At the HISS level, InFe7CN [P42/mmc] (remark: doubtful: the cells may be in different spin or electronic states, so their differences needn't come from the stated change) shows a magnetic moment of 1.85 μ_B/atom. According to LDA, Ga2PdCo2IrMn2 [P-4m2] has a computed energy band gap of 0.00 eV. According to TASK, ZnNaAs [P63/mmc] has a hole eff. mass (directional harmonic avg.) of 0.192 m₀. At the PBEsol level, VBaSSe2 [Amm2] (treated as non-magnetic) shows a V/N of 22.7 Å3/atom. At the LDA level, alpha-PbO2-type GeO2 [Pbcn] (-2% equibiaxial strain in (010)) shows a strain energy per atom of 10.51 meV/atom and a mean in-plane stress σ_∥ (positive = tensile) of -9.256 GPa. According to GFN1-xTB (tight binding), Al5InP6 [C222] has a modulus of rigidity (Hill average) of 33.76 GPa, a VRH Young's modulus of 87.19 GPa, a ν (Hill average) of 0.291, a Vickers hardness H_V from an empirical formula of 5.097 GPa, an aggregate compressional wave velocity V_P of 6.514 km s⁻¹ and a transverse sound velocity v_t of the polycrystalline aggregate of 3.534 km s⁻¹. According to PBEsol, Y4Sb3S [Pmm2] (using the Y4Sb3Se cell parameters) has a density of electronic states g(E) within roughly 0.2 eV on either side of the Fermi level of 0.361 states/eV per atom. According to MACE-MPA-0 (machine-learned potential), In2Ta3Zr3 [I4mm] (remark: without LO-TO splitting) has a maximum zone-center phonon frequency (no LO-TO splitting) of 158 cm⁻¹. At the r2SCAN level, Nb5Li2K3O15 [P4/mbm] shows a hole eff. mass (directional harmonic avg.) of 1.977 m₀. According to HSE06, IrTa2O6 [P-3m1] (using the Ru2IrO6 cell parameters) has a density of electronic states g(E) within roughly 0.2 eV on either side of the Fermi level of 0.347 states/eV per atom. At the MACE-MPA-0 (machine-learned potential) level, Au3CoTi4 [P4/mmm] shows a bulk modulus K of 133 GPa. According to LDA, Mn2BaAs2 [I4/mmm] has a density of electronic states g(E) within roughly 0.2 eV on either side of the Fermi level of 0.797 states/eV per atom and a maximum spin magnetic moment on a single atom of 2.491 μ_B. In experiments on it, the ordered moment is 3.9 μB (ThCr2Si2 type, for Mn). According to PET-OMat-S (machine-learned potential), TiHfN [P4/nmm] has a bulk modulus K of 172 GPa. According to PBEsol, Al4Pd5Y [P4/mmm] (under uniaxial strain of +1.5% in the [100] direction) (remark: doubtful) has a density of electronic states g(E) within roughly 0.2 eV on either side of the Fermi level of 0.396 states/eV per atom. At the PBEsol level, Mn8Ru3Pd [P4/mmm] (remark: doubtful) shows a magnetic moment of 0.96 μ_B/atom. According to r2SCAN, Sc5PSe4 [I4/m] has a density of electronic states g(E) within roughly 0.2 eV on either side of the Fermi level of 0.467 states/eV per atom. According to r2SCAN+rVV10, CdPb3S4 [P-43m] has a median optical transition energy of 4.680 eV. According to r2SCAN+D3(BJ), AlIn2S4 [I-4] has a density of electronic states g(E) within roughly 0.2 eV on either side of the Fermi level of 0.338 states/eV per atom. At the PBEsol level, zincblende GaN (under uniaxial strain of -1.6% in the [110] direction) shows a minimum optical phonon frequency ω_min at the Γ point (imaginary modes negative) of 537.9 cm⁻¹, an average high-frequency dielectric constant of 5.934 and a zero-frequency electronic refractive index (directional average) of 2.436. In experiments on unstrained GaN (zinc blende, F-43m), the refractive index is 2.3 (infrared). In experiments on unstrained GaN (zincblende, F-43m), the electronic permittivity is 5.3 (300 K). At the r2SCAN level, SnSeO5 [C2/c] (remark: doubtful) shows a hole eff. mass (directional harmonic avg.) of 3.071 m₀. According to r2SCAN+SOC, Zn3Rh4P [I4/mmm] has a computed energy band gap of 0.00 eV. At the rev-vdW-DF2 level, Au3Sc2Y [P4/mmm] shows a density of electronic states g(E) within roughly 0.2 eV on either side of the Fermi level of 0.752 states/eV per atom. At the PET-MAD-S 1.6+D3(BJ) (machine-learned potential) level, rocksalt KBr (under uniaxial strain of -3% in the [111] direction) shows a strain energy per atom of 1.463 meV/atom and a uniaxial stress (tension positive) of -0.434 GPa. At the MACE-MPA-0 (machine-learned potential) level, AlNi4Ca4 [C2/m] (remark: without LO-TO splitting) shows a maximum zone-center phonon frequency (no LO-TO splitting) of 295 cm⁻¹. At the HSEsol level, NiLiI4 [P2/m] shows a magnetic moment of 0.17 μ_B/atom. According to mBEEF, PtRu2W [Amm2] has a V/N of 14.1 Å3/atom. According to mBEEF, Ru7Ag [Fmm2] has a density of electronic states g(E) within roughly 0.2 eV on either side of the Fermi level of 0.995 states/eV per atom. At the PET-OMat-S (machine-learned potential) level, CoNi2CuSn4 [P3m1] shows a modulus of rigidity (Hill average) of 37.41 GPa, a VRH Young's modulus of 100.1 GPa, a C11 of 139.4 GPa, a C12 of 95.66 GPa, a C13 of 73.98 GPa and a C33 of 164.1 GPa. According to PBEsol, RuVLiSi [F-43m] (using the LiTaRuSi cell parameters) has a ν (Hill average) of 0.246, an aggregate compressional wave velocity V_P of 6.201 km s⁻¹, a transverse sound velocity v_t of the polycrystalline aggregate of 3.599 km s⁻¹ and a Debye temperature from elastic constants of 500.5 K. According to SevenNet-l3i5 (machine-learned potential), SnZn2SiO6 [R3] has a minimum optical phonon frequency ω_min at the Γ point (imaginary modes negative) of 103.8 cm⁻¹. At the HSE06 level, PdCo2Se4 [P-1] (atomic ordering with P-1 symmetry) (remark: doubtful: it includes the strain energy of another functional's geometry) shows an energy difference ΔE with respect to the C2/m ordered configuration of 106.1 meV/atom. According to r2SCAN, RuCu3Ti2 [Cmmm] has a formation energy of -0.17 eV atom⁻¹.